First-principles data

Crystal; Space group; System; Method; Remark; Result; measured
Sr₃Ge₂B₆O₁₆; #2; -; r2SCAN; -; "shear modulus of elasticity 51 GPa; E 129 GPa"; -
MgCu₂GeTe₄; #121; temperature: 300, mass of: Mg, mass: 112.4; Boltzmann equation in r²SCAN+rVV10, with Mg's mass set to 112.4; -; "average lattice thermal conductivity at 300 K (BTE, r2SCAN) with the atomic mass of one element changed 5.03 W/m-K; lattice thermal conductivity along the most conductive direction at 300 K (BTE, r2SCAN, atomic mass of one element changed) 5.39 W/m-K; r2SCAN BTE phonon thermal conductivity κph in the direction of poorest heat conduction at 300 K, with one element assigned a different mass 4.31 W/m-K; ratio of maximum to minimum directional lattice thermal conductivity at 300 K from the Boltzmann transport equation with r2SCAN and an altered atomic mass for one element 1.25; mean phonon thermal conductivity of the isotopically pure crystal at 300 K from the Boltzmann transport equation in r2SCAN, with the mass of one element altered 5.12 W/m-K; average frequency-normalised phonon broadening at 300 K from Boltzmann transport in r2SCAN with a modified mass for one element 1.58 %"; -
Pd₅La; #191; (101̄2) surface; PBEsol; -; workfunction 4.26 eV; -
AuK₂P; #63; -; r2SCAN; -; E_f -0.60 eV/atom; -
BT2; #63; -; r2SCAN; -; magnetic moment 0.00 μB per atom; -
diiron silicide; #164; -; r²SCAN+rVV10; -; "shear modulus of elasticity 153 GPa; E 381 GPa"; -
beta-Al₂Ca₃N₄; -; -; HSE06; -; average volume per atom 13.2 A^3/atom; volume 13.42 Å³/atom (293 K, diffraction)
ThY₄N₅; #139; -; r2SCAN; -; E_f -1.91 eV/atom; -
Ru₃ThC; #221; (111) surface; r2SCAN; -; E_surf 2.09 J m-2; -
triclinic nickel(II) metavanadate; -; -; HSE06; -; calculated minimum direct energy gap 3.18 eV; -
AgZn2GaSe4; Cm; -; HSE06 with spin-orbit coupling where it matters, over all directions; -; me* 0.14 m_e; -
BaCu4As2; R-3m; -; r²SCAN+rVV10; -; calculated bandgap 0.00 eV; -
BiSbTe₃; #160; -; HSE06+D3; -; "calculated minimum direct energy gap 0.42 eV; mass density 7.55 g/cm³; energy relative to competing phases 2 meV per atom"; -
NiBi₂O₆; #136; -; Boltzmann equation in r²SCAN+U; without scattering by spins; "lattice thermal conductivity anisotropy κ_max/κ_min at 300 K (r2SCAN+U, BTE) 1.05; r2SCAN+U BTE phonon thermal conductivity κph in the direction of poorest heat conduction at 300 K 10.72 W/m-K; average lattice thermal conductivity at 300 K from the Boltzmann transport equation with r2SCAN+U 10.89 W/m-K; mean phonon thermal conductivity κph at 300 K and 50 nm grain size calculated using r2SCAN with a Hubbard U correction 5.4 W/m-K"; -
ScTeS; #63; temperature: 300; Boltzmann equation in the hybrid HSE06; -; "average fractional linewidth Γ/ω at T = 300 K from the HSE06 phonon BTE 1.72 %; fractional contribution of the wave-like channel to κph at T = 300 K (BTE, HSE06 force constants) 1.43 %"; -
ordered Ba₄.₅Ca₁.₅La₂Fe₄O₁₅; #1; -; r²SCAN+U; the magnetic order is undecided; "max. atomic moment 3.85 Bohr magnetons; saturation magnetisation μ_0M_s 0.28 T; E(lowest non-FM order) − E(FM) -64 meV per magnetic atom"; -